* rhombohedral Ga3YO6 (space group R3): DFT-PBE V/N 11.1 Å^3/atom
* monoclinic SnPbTe2 (space group C2/m), (010)-oriented surface, 9.2 Å thin film: DFT-PBE IP 4.52 eV
* zinc-blende GaP (space group F-43m): DFT-PBE ΔE_f -0.42 eV atom⁻¹ [experiment: formation enthalpy = -100.4 kJ/mol (zincblende, 298.15 K)]
* monoclinic PtSnS2Se2 (space group C2/m): GLLB-SC direction-averaged hole mass m_h (harmonic mean) 0.391 m₀
* rhombohedral HgCaF2I2 (space group R-3m): DFT-PBEsol ΔE_f -2.05 eV atom⁻¹
* trigonal SiC (space group P3m1): non-SCC DFTB (tight binding) V/N 10.9 Å^3/atom [experiment: SiC (R3m): volume = 10.35 Å³/atom (diffraction)]
* monoclinic MgCuS2 (space group C2/m), (100)-oriented surface, 13.3 Å thin film: RPBE density of states within about 0.2 eV of the Fermi energy 0.453 states/eV per atom
* rhombohedral Sb2Se2Te (space group R3m): optB88-vdW calculated maximum gap around the Fermi energy 0.298 eV, calculated HOMO-LUMO energy gap ΔE_HL 0.298 eV
* CuAu, (110)-oriented film, approx. thickness 10 Å, Ti instead of the outermost Au: DFT-PBE (remark: doubtful) density of states within about 0.2 eV of the Fermi energy 0.986 states/eV per atom
* orthorhombic PtHfSi2 (space group Pmc21), Au substituting for Pt, 12.5% Au-doped, at a (010) biaxial strain of -1.2% (ordered structure's axes): DFT-PBE (remark: doubtful: the average over energy may be far from the value at the Fermi level itself, and can even change the other way) density of states within about 0.4 eV of the Fermi energy 0.464 states/eV per atom
* rhombohedral Na4O12I3Br (space group R3): MACE-MPA-0 (machine-learned potential) ΔE_f -1.03 eV atom⁻¹
* Ga3AlPAs3 (space group Cm), (010) surface, 7.9 Å film: HSE06@PBE calculated VBM–CBM gap 1.75 eV
* hexagonal MgS (space group P63mc), (10-10)-oriented surface, 3.5 Å thin film: r²SCAN+rVV10 calculated VBM–CBM gap 1.50 eV
* Janus SnSSe (space group P3m1), two-dimensional crystal, 3-layer stack: r²SCAN+D3(BJ) (remark: doubtful) IP 5.96 eV
* rhombohedral ordered CdSe0.2Te0.8 (space group R3m), (010)-oriented surface, 6.8 Å thin film: DFT-PBE CBM depth below vacuum 3.47 eV
* triclinic ordered PbSe0.5Te0.5 (space group P1), neutral Pb-on-Se antisite (site 2 of 3), 24-atom simulation cell, with respect to the elemental phases: DFT-PBEsol (remark: doubtful) formation energy 2.56 eV
* chalcopyrite ZnGeAs2, (110)-oriented surface, 10.2 Å thin film: DFT-PBEsol CBM depth below vacuum 4.58 eV [experiment: ZnGeAs2 (chalcopyrite, I-42d): electron affinity = 4.2 eV]
* monoclinic ordered Bi2S1.5Te1.5 (space group C2/m), two-dimensional crystal, 1-layer slab: DFT (LDA) calculated VBM–CBM gap 0.91 eV [experiment: bulk Bi2S1.5Te1.5 (alloy, R-3m): band gap = 0.2 eV (ARPES at 10-80 K)]
* tetragonal Ni2LuB2C (space group I4/mmm), O substituting for B, 1 out of 10: DFT-PBE (remark: doubtful: it includes the strain energy of another functional's geometry) ΔE_sub 1.41 eV
* NiAs-type PtSn (space group P63/mmc): PET-OMat-S (machine-learned potential) ΔE_f -0.58 eV atom⁻¹ [experiment: formation enthalpy = -117 kJ/mol (NiAs type, 298 K)]
* monoclinic VBrCl (space group Cm), neutral Br vacancy, 36 atoms/cell: PBE+D3(BJ) net spin magnetic moment per cell 1 Bohr magnetons, largest atomic spin magnetic moment 2.416 Bohr magnetons
* monoclinic Mo4S5TeSe2 (space group Pm): PBE+D3(BJ) V/N 18.6 Å^3/atom
* rhombohedral ordered HgSe0.5Te0.5 (space group R3m), (11-20)-oriented surface, 9.1 Å thin film: DFT-PBEsol calculated VBM–CBM gap 0.61 eV
* In2CS (space group R3m), (11-20) surface, 5.8 Å film: DFT-r2SCAN CBM depth below vacuum 4.26 eV
* trigonal MoP (space group P3m1), neutral Mo vacancy, P-rich chemical potentials, 36 atoms per supercell, biaxial ε_∥ = +2.4% in (0001): MACE-MPA-0 (machine-learned potential) formation energy 0.91 eV
* YOI (space group P4/nmm): r²SCAN+D3(BJ) single-crystal elastic constant C44 10.20 GPa, Hill-averaged Poisson ratio 0.228
* trigonal Ga2In2SSe3 (space group P3m1): PET-OMat-S+D3(BJ) (machine-learned potential) G_Hill 15.99 GPa, E_VRH 40.66 GPa, single-crystal elastic constant C11 77.36 GPa, single-crystal elastic constant C12 23.01 GPa, single-crystal elastic constant C13 11.10 GPa, single-crystal elastic constant C33 39.92 GPa
* BiSbSeTe2, neutral Te-on-Se antisite in a sheet, 35 atoms/cell: DFT-PBEsol (remark: doubtful) IP 4.31 eV
* MgCdCl4 (space group C2/m), sheet, 1 layer: WC (remark: doubtful: it includes the strain energy of another functional's geometry) ΔE_f -1.52 eV atom⁻¹
* monoclinic GeHfSn4N8 (space group Pm): DFT-r2SCAN (remark: doubtful: it includes the strain energy of another functional's geometry) mixing enthalpy with respect to Pm GeSn5N8 and Pm GeHf5N8 14.89 meV per atom
* cubic ordered Al0.25Ga0.75P (space group P-43m), Si substituting for Ga, 1 out of 12: DFT-PBE (remark: doubtful: it includes the strain energy of another functional's geometry) ΔE_sub 1.45 eV
* hexagonal NbVN2 (space group P-6m2), (11-20)-oriented surface, 7.1 Å thin film: DFT-PBEsol calculated VBM–CBM gap 0.00 eV